Computed values

According to HSE06, a sheet of MnFeP2Se6 (at the lattice parameters of MnFeP2S6) has a maximum local spin moment of 4.353 μ_B.

According to PBE+U, Sr2Y2Fe4O11 in #65 has a maximum local spin moment of 4.250 μ_B.

According to revPBE+U, CdCl2-type NiCl2 has a maximum local spin moment of 1.729 μ_B. Measurements on it find an ordered moment of 2.11 μB (CdCl2 type, for Ni).

At the PBEsol level, Mn3Sn in P63/mmc (+1% biaxial strain in the (0001) plane) shows a maximum local spin moment of 1.667 μ_B, an energy difference ΔE with respect to the unstrained lattice of 2.713 meV per atom and a half-trace of the in-plane stress tensor (compression negative) of 3.325 GPa. In experiments on unstrained Mn3Sn (P63/mmc), the ordered moment is 3 μB (for Mn, by neutron diffraction).

According to WC, SmCo2Al3 in #191 (biaxially strained by +1% in the (0001) plane) has a maximum local spin moment of 5.541 μ_B.

According to r2SCAN, Ag2CoGaF7 in #74 has a maximum local spin moment of 2.760 μ_B.

At the r2SCAN level, RbTiOSe in #25 shows a maximum local spin moment of 0.862 μ_B.

At the PBE level, Mg3Fe4Al2 in #2 shows a maximum local spin moment of 2.140 μ_B.